First-principles data

Formula  Symmetry  Functional  Mean atomic volume [Å³/atom]  experiment
NaIn  Fd-3m  LDA  23  volume 24.63 Å³/atom (diffraction)
tetragonal ordered Zn<sub>0.5</sub>Cd<sub>0.5</sub>Se  #115  PBE+D3(BJ)  23  -
Sr2AlInSn2  P63mc  r2SCAN  30  -
monoclinic PtPdS<sub>4</sub>  #10  PBE+D3(BJ)  17  -
InGa3As4  P3m1  PBEsol  24  -
orthorhombic LiAgSnSbAs  #25  PBE  26  -
monoclinic CaAs<sub>3</sub>  #12  r2SCAN  23  CaAs3 (P-1): volume 22.86 Å³/atom (diffraction)
BaReO3  P63/mmc  PBEsol  15  -
monoclinic InGaAlP<sub>3</sub>  #8  PET-OMat-S (machine-learned potential)  23  -
monoclinic ordered W<sub>0.5</sub>Mo<sub>0.5</sub>Te<sub>2</sub>  #8  PET-OMat-S+D3(BJ) (machine-learned potential)  24  -
orthorhombic ordered Zr<sub>0.5</sub>Ti<sub>0.5</sub>Si<sub>2</sub>  #22  SevenNet-l3i5 (machine-learned potential)  15  -
tetragonal WCu  #123  PBE  14  -